Calculated properties

Measurements on CuHf2Sb3 (P-4m2) find a volume of 22.03 Å³/atom (diffraction). Within hybrid DFT (HSE06), CuHf2Sb3 [P-4m2] is found to have an atomic volume of 21.7 A^3/atom.
AgBaLaS2Se [Cmcm] was studied in DFT (r2SCAN), where its effective mass of electrons equals 0.94 m0.
Within hybrid DFT (HSE06), Cu4Sc3Y [P4/mmm] (lattice fixed to that of YSc3Pd4) is found to have a calculated electronic band gap of 0.00 eV.
LaAuSi [Pmmm] was studied in DFT (PBEsol), where its polycrystalline P-wave velocity equals 4.179 km s⁻¹, its v_t (polycrystal) equals 2.255 km s⁻¹ and its θ_D^el equals 265.5 K.
Within DFT (PBEsol), AlN2Sc [P-3m1] is found to have a bulk modulus of 231 GPa.
HfSSe [P3m1] (+1% equibiaxial strain in (0001)) was studied in rVV10 (remark: without LO-TO splitting), where its highest optical phonon frequency at Γ equals 301 1/cm.
Within MACE-MPA-0 (machine-learned potential), Au2Ni3Sn2 [R-3m] is found to have a bulk modulus of 126 GPa.
IrPrPt [Imma] was studied in DFT (PBEsol), where its maximum first-shell bond length around iridium equals 2.692 Å.
Within SOGGA, SSe3Te4W4 [Cm] (remark: doubtful) is found to have an effective mass of electrons of 0.60 m0.
Within SOGGA, B4InP5 [R3m] is found to have an atomic volume of 13.5 A^3/atom.
Within HSE06+D3, Br2FLa [P6_3/mmc] is found to have a calculated electronic band gap of 5.11 eV.
Mo2NSn [P6_3/mmc] was studied in DFT (PBEsol), where its ΔE_f equals -0.16 eV/atom.
FeRhTa [P6_3/mmc] was studied in PET-OMat-S (machine-learned potential), where its ΔE_f equals -0.25 eV/atom.
Within hybrid DFT (HSE06), Cd2Hg2Se5Zn [R3m] (+2.4% equibiaxial strain in (10-10)) is found to have a calculated direct band gap of 0.441 eV, a total energy per atom referenced to zero strain of 7.868 meV/atom and a ⟨σ_∥⟩ (tension positive) of 1.878 GPa.
NaGaGe [P63/mmc] was studied in SevenNet-0+D3(BJ) (machine-learned potential) (remark: doubtful: it relaxed to a cell whose proportions differ from the given one's by over 8%), where its atomic volume equals 22.0 A^3/atom.
Ge2La2NbTi [P-4m2] (ε_biax = +2% in the (001) plane, all other strains zero) was studied in PBEsol+DMFT, where its largest long-lived d-shell local moment in the paramagnetic state equals 0.231 μB, its largest instantaneous d-shell magnetic moment equals 1.768 μB and its quasiparticle mass enhancement equals 1.091.
BaF6Pd [Fm-3m] was studied in DFT (PBEsol) (remark: doubtful), where its effective mass of electrons equals 1.13 m0.
P2SeTe2 [R-3m] (lattice fixed to that of Te2As2Se) was studied in MGGAC, where its calculated electronic band gap equals 0.50 eV.
GeMoTi [Pmm2] (lattice fixed to that of TiNbGe) was studied in PBEsol+SOC, where its N(E) within ~0.2 eV of E_F equals 0.573 states/eV per atom.
Within DFT (PBEsol), In2LaMg2YZn4 [C222] is found to have a bulk modulus of 67 GPa.
La2PdSi3 [C2] was studied in hybrid DFT (HSE06), where its calculated electronic band gap equals 0.00 eV.
BaCu2O3SeTi [P1] was studied in DFT (PBEsol), where its calculated direct band gap equals 1.795 eV.
Within DFT (PBEsol), TaCuGa2 [P4/mmm] is found to have a resistivity ρ at 300 K of 8.4 μΩ-cm.
Within SevenNet-l3i5 (machine-learned potential), SeZr2 [P-3m1] is found to have a ΔE_f of -0.84 eV/atom.